Computed values

With DFT-PBE, we obtain for a (100) film of GaAlO₃ (ca. 12 Å thick, in the ordered crystal's own setting, outermost Al sites occupied by Sc) a conduction band minimum below the vacuum level of 2.96 eV. With DFT-r2SCAN, we obtain for a (001)-oriented ordered Hf₀.₅Ti₀.₅O₂ surface in C2/m, no. 12 (film 12.9 angstroms in thickness) a conduction band minimum below the vacuum level of 3.39 eV. With HSE06@PBE, we obtain for a (112̄0)-oriented CdZn₂S₂Se surface in P3m1, no. 156 (film 7.9 angstroms in thickness) a conduction band minimum below the vacuum level of 3.70 eV. Calculations on a sheet of gamma-indium monoselenide (number of layers: 3) with PBE+D3 yield a conduction band minimum below the vacuum level of 4.69 eV. As measured, InSe (layered, R3m) has an electron affinity of 4.45 eV (few layers). With DFT-PBEsol, we obtain for a (110)-oriented zinc-blende gallium phosphide surface (film 9.7 angstroms in thickness) a conduction band minimum below the vacuum level of 4.46 eV. In experiments on the (110) surface of GaP (F-43m), the electron affinity is 3.74 eV ((110) face, photoemission ionisation energy less the band gap). Calculations on a sheet of PbHgSeTe in P6₃mc, no. 186 (1L nanosheet) with PBE+D3 (remark: doubtful) yield a conduction band minimum below the vacuum level of 5.32 eV. With DFT-r2SCAN, we obtain for a (001) film of CaCl2 (about 10 Å thick, with Ba for the outermost Ca) a conduction band minimum below the vacuum level of 0.72 eV. Calculations on the (100) surface of Si2CGe in Pmn21 (10.0 Å film) with DFT-PBEsol yield a conduction band minimum below the vacuum level of 4.50 eV. With DFT-PBE, we obtain for the (100) surface of RbCuTe in P4/nmm (4.7 Å film) a conduction band minimum below the vacuum level of 1.89 eV. With DFT-PBEsol, we obtain for a (010)-oriented monoclinic sodium hydroxide surface (film 11.8 angstroms in thickness) a conduction band minimum below the vacuum level of 1.41 eV. Calculations on a (112̄0)-oriented LuAuGe surface in P6₃mc, no. 186 (film 8.7 angstroms in thickness) with DFT-PBE yield a conduction band minimum below the vacuum level of 3.68 eV. Calculations on a (001)-oriented ramsdellite manganese dioxide surface (film 7.0 angstroms in thickness) with DFT-PBEsol (remark: not the ground state) yield a conduction band minimum below the vacuum level of 6.05 eV. In the lab, MnO2 (β, P42/mnm) shows an electron affinity of 5.29 eV (pyrolytic, high vacuum after heat treatment). Calculations on a (001)-oriented monoclinic nickel tungstate surface (film 9.9 angstroms in thickness) with revPBE yield a conduction band minimum below the vacuum level of 6.25 eV. With optB88-vdW, we obtain for a (101̄0)-oriented 2H-Si₀.₅Ge₀.₅ surface (H-capped slab of thickness 13.6 Å) a conduction band minimum below the vacuum level of 3.75 eV. With DFT-PBEsol, we obtain for a (112̄0)-oriented NaSbTe₂ surface in P3m1, no. 156 (film 7.8 angstroms in thickness) (remark: doubtful: the cells may differ in a second way, such as a distortion that only some of them made, so their differences needn't come from the stated change) a conduction band minimum below the vacuum level of 4.18 eV. With DFT-r2SCAN, we obtain for a sheet of SnHfO₃ in R3̄, no. 148 (number of layers: 2) a conduction band minimum below the vacuum level of 2.36 eV.